{"formula": "MgBeSe2", "sg": "I-42d", "xc": "HSE06", "calculated lowest direct bandgap [eV]": 3.65}
{"formula": "CsLiZnTe2", "sg": "I-4m2", "xc": "HSE06", "calculated lowest direct bandgap [eV]": 2.49, "calculated band-gap energy (incl. SOC) [eV]": 2.19}
{"formula": "monoclinic ordered Hf0.25Ti0.75O2", "sg": "P2/c", "xc": "HSE06", "calculated lowest direct bandgap [eV]": 4.60, "mass per unit volume [g/cc]": 5.85, "energy above the lowest-energy combination of other phases [meV per atom]": 40}
{"formula": "orthorhombic Ag3AsS4", "sg": "Pmn2_1", "xc": "HSE06", "calculated lowest direct bandgap [eV]": 1.75}
{"formula": "SrY2O4", "sg": "Pnma", "measured": "band gap = 6.1 eV (vacuum-ultraviolet reflectance)", "xc": "r²SCAN", "calculated lowest direct bandgap [eV]": 4.29}
{"formula": "ZnAlSbTe", "sg": "Pmm2", "xc": "HSE06", "calculated lowest direct bandgap [eV]": 1.54, "calculated band-gap energy (incl. SOC) [eV]": 1.18}
{"formula": "LiSiBO4", "sg": "I-4", "xc": "HSE06", "calculated lowest direct bandgap [eV]": 9.18}
{"formula": "monoclinic SrAlSiN3", "sg": "Cc", "xc": "HSE06", "calculated lowest direct bandgap [eV]": 4.73}